Simulation summary

Formula; Symmetry; Case; Functional; Remark; Result; lab value
Al4MgPd5; P4/mmm; -; PET-OMat-S (machine-learned potential); -; enthalpy of formation -0.86 eV per atom; -
tantalum(V) oxide; Pmmn; +4.5% (001) biaxial strain, out-of-plane dimension fixed; r2SCAN; -; "maximum zone-centre vibrational frequency of the computational cell 832.1 cm^-1; strain energy per atom 89.61 meV atom⁻¹; mean in-plane normal stress in the tension-positive convention 20.75 GPa"; -
Br2I2In2Pb; C2/m; biaxially strained by +2.4% in the (100) plane; PBEsol; -; theoretical band gap 1.14 eV; -
C4Si2TaTi; P3m1; -; BLYP; -; enthalpy of formation -0.20 eV per atom; -
CuRuSnZn; F-43m; -; r2SCAN; "doubtful: differences from other cells or methods may come from unequal k-meshes, smearings or other settings; without LO-TO splitting"; maximum zone-center phonon frequency (no LO-TO splitting) 194 cm^-1; -
AlGe; P-1; -; WC; -; density of states within about 0.2 eV of the Fermi energy 0.054 states/eV per atom; -
BaSrZr2O6; I-42m; -; PBEsol; -; cell volume per atom 14.1 A^3/atom; -
TiTa3Si2; Fmm2; +1.5% biaxial strain in the (001) plane, other dimensions held; HSE06; -; theoretical band gap 0.00 eV; -
trifluorosilane; Cmc2_1; pressure: 1.5 GPa; rVV10; -; lowest zone-center optical phonon frequency (negative if imaginary) 56.10 cm^-1; -
H2K2SSe; Pm; -; SevenNet-l3i5 (machine-learned potential); without LO-TO splitting; maximum zone-center phonon frequency (no LO-TO splitting) 2703 cm^-1; -
Cs2CaCd2Te4; C2/m; -; WC; -; enthalpy of formation -1.05 eV per atom; -
Cu3Pt; R-3m; -; PBEsol; -; enthalpy of formation -0.02 eV per atom; Cu3Pt (Pm-3m): formation enthalpy -43.19 kJ/mol, or -0.1119 eV/atom (powder, direct synthesis calorimetry)